Calculated properties

| formula | space group | case | method | remark | result | experiment |
|---|---|---|---|---|---|---|
| ordered W₀.₇₅Mo₀.₂₅S₂ | Pmm2, orthorhombic | S_W⁰ center (site 1 of 3), periodic cell with 24 atoms | HSE06@PBE | doubtful | calculated widest gap near the Fermi level 0.633 eV | W0.75Mo0.25S2 (alloy, P63/mmc): optical gap 1.9 eV (1 layer, reflectance contrast at room temperature) |
| ordered Hf₀.₅Zr₀.₅N | P4/mmm, tetragonal | +1% biaxial strain in the (001) plane | r²SCAN | - | density of states within about 0.4 eV of the Fermi level 0.302 states/eV per atom | - |